When GaSnPN4 (I-4) is calculated with r2SCAN, the net magnetic moment is 0.00 μB per atom. We ran r²SCAN+U on tetragonal NaNbO3 (sodium niobate) (P4mm, #99) and found that its net magnetic moment is 0.00 μB per atom. We ran PBE on orthorhombic calcium rhodium boride (Ca2Rh5B4) (Fmmm, #69) and found that its shear modulus is 82.7 GPa and its Young's modulus is 211 GPa. We ran r²SCAN+U on tetragonal cesium cobalt fluoride (CsCoF4) (P4/mmm, #123) and found that its density is 4.49 g/cm³ and its energy above competing phases is 8 meV/atom. When cubic K2LaIO6 (Fm-3m, #225) is calculated with r2SCAN, the calculated band gap is 3.30 eV. When ThMnSi (P4/nmm) is calculated with r2SCAN, the density is 8.40 g/cm³, the cohesive energy is 5.17 eV/atom and the states at Fermi level is 0.427 per eV per atom. We ran r2SCAN on orthorhombic FeB (iron monoboride) (Cmcm, #63) and found that its volume is 8.1 Å³ per atom. Experimentally, FeB (Pnma) has a volume of 8.23 Å³/atom (300 K, diffraction). When tetragonal CsOH·2H2O (I4mm, #107) is calculated with r2SCAN, the density is 3.08 g/cm³, the energy above competing phases is 19 meV/atom and the cohesive energy is 3.53 eV/atom.